DFT results

Crystal & Space group & System & Functional & Remark & Result & experimental value \\
\hline
Nb3CN2 & Immm, No. 71 & (001) slab, 18.8 Å thick & DFT-PBEsol & - & density of states within about 0.2 eV of the Fermi level 0.461 states/eV per atom & - \\
yttrium scandium indium selenide (YSc2In3Se6) & C2/m, No. 12 & In-site Pb (site 1 of 2), substituted fraction x = 1/9 & WC & - & net spin moment of the cell 0.924 μB; largest spin moment on one atom 0.343 μB & - \\
intermetallic Zr3Zn4In2 & C2/m, No. 12 & - & DFT-r2SCAN & - & density of states within about 0.2 eV of the Fermi level 0.403 states/eV per atom & - \\
Ti6CuGa2 & P-62m & - & HSE12 & - & volume 15.9 Å³ per atom & - \\
Ga2Al6As5Sb3 & Cm & - & TM & - & calculated widest gap near the Fermi level 0.314 eV; calculated gap between filled and empty levels 0.314 eV & - \\
intermetallic Nb2VIr5 & Amm2, No. 38 & - & DFT-r2SCAN & - & magnetic moment 0.25 μB per atom & - \\
CaLaPt4In2 & P-6m2 & (11-20) surface, 11.5 Å film & DFT-HSE06 & doubtful: it includes the strain energy of another functional's geometry & surface energy 1.05 J/m² & - \\
silver gallium telluride (AgGaTe2) & R3m, No. 160 & (11-20) slab, 4.4 Å thick & HISS+SOC & - & calculated smallest direct gap 2.748 eV & bulk AgGaTe2 (I-42d): band gap 1.32 eV \\
intermetallic CeHg3 & P6_3/mmc, No. 194 & - & DFT-PBEsol & - & density of states within about 0.2 eV of the Fermi level 2.701 states/eV per atom; spin polarisation near the Fermi level 67.93 %; largest spin moment on one atom 0.722 μB & - \\
RaB2SnO6 & R-3, No. 148 & - & DFT-HSE06 & - & calculated widest gap near the Fermi level 5.501 eV; calculated gap between filled and empty levels 5.501 eV & - \\
YNp3H8 & Pm-3m & - & DFT (LDA) & - & density of states within about 0.4 eV of the Fermi level 1.346 states/eV per atom; spin polarisation near the Fermi level 76.18 %; shear modulus (Hill average) 30.68 GPa; Young's modulus (Hill average) 82.67 GPa; largest spin moment on one atom 2.894 μB; energy of mixing from NpH2 and YH2 in the Fm-3m structure 6.143 meV/atom & - \\
intermetallic ZrPtIn & F-43m, No. 216 & (110) slab, 6.7 Å thick & DFT-PBEsol & - & surface energy 1.61 J/m² & - \\
intermetallic VCr3Pt12 & Im-3m, No. 229 & - & DFT-PBEsol & - & volume 14.4 Å³ per atom & - \\
Zr3Ni4Ge2Si2 & C2/m, No. 12 & neutral Ni-on-Ge antisite defect, relative to the pure elements, supercell of 33 atoms & MACE-MPA-0 (machine-learned potential) & - & formation energy 1.07 eV & - \\
Zn6TeS5 & P31m, No. 157 & - & DFT (LDA) & doubtful: it includes the strain energy of another functional's geometry & energy of mixing from ZnTe and ZnS in the P63mc structure 25.90 meV/atom & - \\
intermetallic MoIr2Rh & Cmcm, No. 63 & Rh-site Cu, substituted fraction x = 1/8 & DFT-r2SCAN & - & density of states within about 0.4 eV of the Fermi level 0.682 states/eV per atom & - \\